First-principles data

Formula; Symmetry; Case; measured; Method; Remark; Cell volume per atom [A^3/atom]
C2F4; P2_1/c, monoclinic; -; -; rVV10; doubtful: two programs disagree under rVV10; 12.3
NbV2Ga3; C2/m, monoclinic; -; -; r2SCAN; -; 14.6
Ba3SrCu4Sb4; C2/m, monoclinic; -; -; PBEsol; -; 27.3
RbRhF6; R-3m, rhombohedral; -; -; HSE06; -; 17.0
Ga4N2PAs; I-42m; -; -; PET-OMat-S (machine-learned potential); -; 16.5
In4PAs3; Pm, monoclinic; -; -; optPBE-vdW; -; 29.2
HfP2; P4/nmm, tetragonal; -; -; r2SCAN; -; 16.4
KRbH2F4; I422, tetragonal; under an applied pressure of 8 GPa; -; PBEsol; -; 12.0
K2SrO2; P-3m1, trigonal; -; -; mBEEF; doubtful: it relaxed to a cell whose proportions differ from the given one's by over 8%; 21.4
Pt3Ge2; Cmcm; -; Pt3Ge2 (Pnma): volume 15.83 Å³/atom (diffraction); PET-OMat-S (machine-learned potential); -; 16.6
InScB2P4; I-42m, tetragonal; -; -; BEEF-vdW; -; 17.4
B2 VRu; Pm-3m, cubic; -2% (111) biaxial strain; unstrained VRu (Pm-3m): volume 13.37 Å³/atom (diffraction); HISS; -; 12.9
In3GaAlAs5; Cm, monoclinic; -; -; HSE06; -; 26.1
FrCu3S2; P-3m1; -; -; r²SCAN+SOC; -; 28.3
SnGe3S8; C2, monoclinic; -; -; PBEsol; -; 24.6
Mg2Y; Fd-3m, cubic; -; Mg2Y (P63/mmc): volume 25.47 Å³/atom (diffraction); mBEEF; -; 26.0
CsRbYInO4; P2/m; -; -; r2SCAN; -; 17.0
Hf2MoAu; P4/mmm, tetragonal; -; -; HSEsol; -; 18.3
BSi2As; I-42d, tetragonal; -; -; optB86b-vdW; -; 16.4
SrRh2GeP; I4mm, tetragonal; -; -; r²SCAN+rVV10; -; 18.1
MgCu2Se2; P-3m1, trigonal; -; -; HSE06; -; 18.0
CsRb2KS2; P-4m2; +2.4% uniaxial strain along [100]; -; PET-OMat-S+D3(BJ) (machine-learned potential); -; 38.8
In2PbI3Cl3; P1, triclinic; -; -; PBEsol; -; 34.6
K2PbSnBi2; P3m1, trigonal; -; -; PBEsol; -; 38.3
Ga3BP4; P-4m2; -; -; LDA; -; 17.3
Cs2InBiIBr5; P1, triclinic; -; -; PBEsol; -; 40.6
AgBO2; C2/c, monoclinic; -; -; vdW-DF3-opt2; -; 12.2
NaGaIn2Br6; R-3; -; -; LDA; -; 27.9
B2 RuZr; Pm-3m, cubic; -; volume 17.16 Å³/atom (diffraction); TM; -; 17.2
Zn3HgSe2STe; Pm, monoclinic; -; -; PBEsol; -; 24.3
MgZn2S2Te; Imm2, orthorhombic; -0.8% uniaxial strain parallel to [100]; -; PET-OMAD-S (machine-learned potential); -; 23.1
CsGaSe2; C2/c, monoclinic; -; -; PET-OMat-S+D3(BJ) (machine-learned potential); -; 33.8